LuAg4 (I4/m): calculated and measured properties

Lattice constant a. Calculations give 6.696 Å with r²SCAN. Measurements give 6.67 Å (diffraction).

Volume. Calculations give 18.26 Å³/atom with r2SCAN+rVV10, 19.13 Å³/atom with HSE06, 18.3 Å³/atom with PET-OMAD-S (machine-learned potential), 18.04 Å³/atom with GGA-PBEsol, 18.61 Å³/atom with r²SCAN, 19.18 Å³/atom with HSE03, 19.06 Å³/atom with PET-OMat-S (machine-learned potential), 19.21 Å³/atom with GGA-PBE and 19.86 Å³/atom with BEEF-vdW. In the lab it is 18.50 Å³/atom (diffraction).

Lattice constant c. Calculations give 4.146 Å with r²SCAN. Experiment gives 4.158 Å (diffraction).